Simulation summary

NbCo2 in P63/mmc; PET-OMat-S (machine-learned potential); volume 13 Å³ per atom [lab value: NbCo2 (Fd-3m): volume 12.95 Å³/atom (diffraction)]
intermetallic IrCu in P4/mmm; DFT-PBEsol; resistivity times mean free path, ρλ (mean over directions) 4.411 10⁻¹⁶ Ω m²; resistivity times mean free path, ρλ (in the basal plane) 4.023 10⁻¹⁶ Ω m²; resistivity times mean free path, ρλ (along c) 5.464 10⁻¹⁶ Ω m²; Poisson's ratio (Hill average) 0.357; longitudinal speed of sound in a polycrystal 4.742 km/s; transverse speed of sound in a polycrystal 2.235 km/s
SbVO3F in P21/c; DFT-r2SCAN; largest spin moment on one atom 1.060 μB
cubic perovskite CaHfO3 in Pm-3m; rSCAN; mean electron effective mass 0.50 electron masses
palladium selenide (Pd7Se2) in P21/c, ε_biax = -1.2% in the (010) plane; DFT-PBEsol; lattice constant a 5.463 Å; lattice constant b 5.434 Å; lattice constant c 9.243 Å; density 10.95 g/cm³; mean distance to the nearest neighbour 2.460 Å; shortest distance from Se to its first shell of neighbours 2.437 Å [lab value: Pd7Se2 (P21/c): a = 5.495, b = 5.37, c = 9.441 Å (diffraction, on the paper's own axes)]
scandium aluminum nitride (Sc3AlN4) in P21/m; mBJ; hole mass (harmonic mean over directions) 0.480 m_e
hafnium zirconium selenide (HfZrSe4) in R-3m; MACE-MPA-0 (machine-learned potential); volume 22 Å³ per atom
lead aluminum zirconium oxide (PbAl2ZrO6) in P4/mmm; GW (G0W0 from PBEsol); calculated smallest direct gap 4.038 eV
γ-CuI in F-43m, -0.75% biaxial strain in the (111) plane; PBEsol+D3; mean electron effective mass 0.17 electron masses [lab value: unstrained CuI (F-43m): electron mass 0.33 m_e (weighted average over directions)]
Mo in Im-3m; SevenNet-l3i5 (machine-learned potential); volume 16 Å³ per atom [lab value: volume 15.58 Å³/atom (diffraction)]
β-PtI2 in P21/c, +3% shear strain between [100] and [010]; DFT (LDA); energy relative to the unstrained cell 2.479 meV/atom; shear stress 0.936 GPa
Ga2PAs in F-43m; DFT-PBE (remark: doubtful: it includes the strain energy of another functional's geometry); formation energy -0.3 eV per atom
cubic Laves phase ZrNi2, under 6 GPa pressure; DFT-PBEsol; density of states within about 0.2 eV of the Fermi level 1.014 states/eV per atom
Si2GeO6 in C2, +1.6% biaxial strain in the (001) plane; DFT-r2SCAN; volume 13 Å³ per atom
BaCa2PAs in P4mm, ε_biax = -1.6% in the (100) plane; HSE06@PBE; calculated smallest direct gap 2.513 eV
tungsten molybdenum nitride (WMo3N4) in P63mc, ε_biax = +2% in the (0001) plane; DFT (LDA); density of states within about 0.4 eV of the Fermi level 0.386 states/eV per atom
SnGe3Si2N8 in Pm, +1.5% shear strain between [001] and [010]; MACE-MPA-0 (machine-learned potential); energy relative to the unstrained cell 0.464 meV/atom; shear stress 0.784 GPa
Li2O in Pn-3m; DFT-PBE (remark: doubtful); lowest optical phonon at the zone centre (negative if imaginary) 21.94 cm⁻¹
copper indium aluminum oxide (Cu3In2AlO6) in C2/m, ε_biax = +2% in the (001) plane; DFT-PBEsol; mean electron effective mass 0.49 electron masses
Sb4S3Te3 in C2/m, +2.4% strain applied along the [001] axis; r²SCAN+D3(BJ); calculated band gap 0.0 eV
magnesium mercury zinc oxide (MgHgZn2O4) in Ima2; MACE-MPA-0 (machine-learned potential); lowest optical phonon at the zone centre (negative if imaginary) 27.22 cm⁻¹
Ga4Al2PAs5 in Cm; DFT-r2SCAN; hole mass (harmonic mean over directions) 0.189 m_e
intermetallic CoFe in Cmmm, +1.5% strain applied along the [001] axis; rSCAN; net magnetic moment 2.3 μB per atom [lab value: unstrained CoFe (phase not stated): saturation moment per atom 2.4 μB (293 K)]
Li3Fe3TeO8 in R-3m; r²SCAN+rVV10; net magnetic moment 0.9 μB per atom